Compound	Space group	System	Functional	Remark	Result	expt.
GeO2 (germanium dioxide)	No. 72	-	MACE-MPA-0 (machine-learned potential)	-	cell volume per atom 15.5 Å³ per atom	GeO2 (P42/mnm): volume 9.23 Å³/atom (diffraction)
Pd20Te7	No. 148	Se dopant on a Te site (Se_Te) (12-fold site), substituted fraction x = 1/14	PBEsol	-	lattice parameter along the a axis 11.78 Å; c-axis length 11.16 Å; average nearest-neighbor distance at the 12-coordinate dopant site 2.826 Å; ΔV/V (per-atom volumes) -0.545 %	-
Mo4AlS8	No. 119	(001)-oriented surface, 4.8-Å-thick slab	HSE06	-	calculated electronic band gap 0.89 eV	-
ordered AlAs0.5Sb0.5	No. 156	(11-20)-oriented surface, 6.3-Å-thick slab	LDA	-	E_vac − E_VBM 5.35 eV	-
ordered YbSb2O4Br0.5Cl0.5	No. 139	-	BEEF-vdW	doubtful: it includes the strain energy of another functional's geometry	formation energy -1.81 eV/atom	-
Al3B2P4As	No. 8	In dopant on an Al site (In_Al) (next to 1 As and 3 P), substituted fraction x = 1/21	r2SCAN	-	lattice parameter along the a axis 12.23 Å; b 3.593 Å; c-axis length 8.940 Å; average nearest-neighbor distance at the 4-coordinate dopant site 2.498 Å; ΔV/V (per-atom volumes) 0.598 %	-
Mn3Co4Ga	No. 139	(100)-oriented surface, 6.0-Å-thick slab	r²SCAN+rVV10	-	net magnetic moment μ 2.09 μB/atom	-
LuCu2O4	No. 88	Zn dopant on a Cu site (Zn_Cu), substituted fraction x = 1/8	PBEsol+DMFT	-	max. d-shell μ_inst 0.874 Bohr magnetons	-
Rb2TaF2Br4	No. 12	-	r²SCAN+D3(BJ)-ATM	doubtful: it includes the strain energy of another functional's geometry	formation energy -2.23 eV/atom	-
CeRhPb	P-62m	(10-10) surface, 6.5 Å film	PET-OMat-S (machine-learned potential)	-	surface energy 0.73 J/m2	-
TiCuSb	No. 139	(001)-oriented surface, 13.4-Å-thick slab	vdW-DF2	-	surface energy 0.48 J/m2	-
HfTaS2Se2	P3m1	P substituting for S (next to 3 Hf), 1 in 8	optB88-vdW	-	density of states within about 0.4 eV of the Fermi energy 0.385 states/eV per atom	-
ScBr2I	No. 12	two-dimensional crystal, 2L	HSE06+D3	-	average nearest-neighbor distance 2.709 Å; geometric thickness (center to center of the outermost atoms) 10.12 Å; average spacing between adjacent layers 6.721 Å	-
MgO2	Pa-3	-	HSE06	-	calculated widest band gap in the vicinity of the Fermi level 6.557 eV; calculated energy separation between the highest filled and lowest empty states 6.557 eV	MgO2 (Pa-3): optical gap 4.41 eV (nanostructure, UV-Vis absorption)
HfTaNb	P3m1	(11-20) surface, 7.0 Å film	HSE06	doubtful: it includes the strain energy of another functional's geometry	surface energy 2.20 J/m2	-
La3Au3Al5Ga	Cm	-	PBEsol	-	cell volume per atom 21.9 Å³ per atom	-
TeI4	P-1	S substituting for I (1-fold site), 1 in 24	rVV10	-	calculated widest band gap in the vicinity of the Fermi level 0.968 eV; calculated energy separation between the highest filled and lowest empty states 0.000 eV	-
tetragonal dichromium boride	-	Ga dopant on a B site (Ga_B), substituted fraction x = 1/8	HSE03	-	density of states within about 0.4 eV of the Fermi energy 0.550 states/eV per atom	-
Rb2CuAuCl2Br4	No. 139	(100)-oriented surface, 14.8-Å-thick slab	HSE06	-	electron affinity 5.36 eV	-
SrPd2Al	No. 194	-	r2SCAN	-	formation energy -0.78 eV/atom	-
NbRhNi2	No. 59	(001)-oriented surface, 4.6-Å-thick slab	HSE06	-	calculated electronic band gap 0.00 eV	-
rhombohedral arsenic telluride	-	two-dimensional crystal, 3L	LDA (VWN)	-	calculated direct band gap 0.474 eV	bulk As2Te3 (C2/m): band gap 1.0 eV (298 K)
Hf5TiN6	No. 187	Nb dopant on a Hf site (Nb_Hf) (site 3 of 3), substituted fraction x = 1/20	SevenNet-0 (machine-learned potential)	-	substitutional energy 1.36 eV	-
La3Rh18Ga2Si10	No. 5	near configuration	SOGGA	-	density of states within about 0.4 eV of the Fermi energy 0.392 states/eV per atom	-
1T-niobium disulfide	-	-	r²SCAN+D3(BJ)	-	density of states within about 0.4 eV of the Fermi energy 0.531 states/eV per atom	-
TiGeO4	Pmmm	N substituting for O (next to 3 Ge), 12.5% N	HSE06	-	calculated widest band gap in the vicinity of the Fermi level 2.643 eV; calculated energy separation between the highest filled and lowest empty states 2.643 eV; total magnetization of the cell 1 Bohr magnetons; largest single-site spin moment (m_max) 0.737 Bohr magnetons	-
BaMg2AuZn	No. 107	-	r²SCAN-L	-	density of states within about 0.4 eV of the Fermi energy 0.652 states/eV per atom	-
Ga2S2Te	No. 109	Ge dopant on a S site (Ge_S), substituted fraction x = 1/16	r2SCAN	-	c-axis length 10.41 Å; average nearest-neighbor distance at the 3-coordinate dopant site 2.393 Å; ΔV/V (per-atom volumes) 2.792 %	-
CdZnSeTe	I212121	-	r2SCAN	-	lattice parameter along the a axis 6.144 Å; b 6.160 Å; c-axis length 12.07 Å	-
Mg2PdAu8	No. 12	(110)-oriented surface, 11.6-Å-thick slab	HSE06	doubtful: it includes the strain energy of another functional's geometry	surface energy 1.18 J/m2	-
Y2Au2Si3	No. 11	neutral vacancy on the Si sublattice (V_Si) (6-fold site), 28-atom supercell	HSE06	-	density of states within about 0.4 eV of the Fermi energy 0.247 states/eV per atom	-
Ba3Ca4	No. 139	-	PET-MAD-S 1.6 (machine-learned potential)	doubtful: it relaxed to a cell whose proportions differ from the given one's by over 8%	elastic modulus C44 13.38 GPa; Poisson's ratio ν_H in the Hill approximation 0.292	-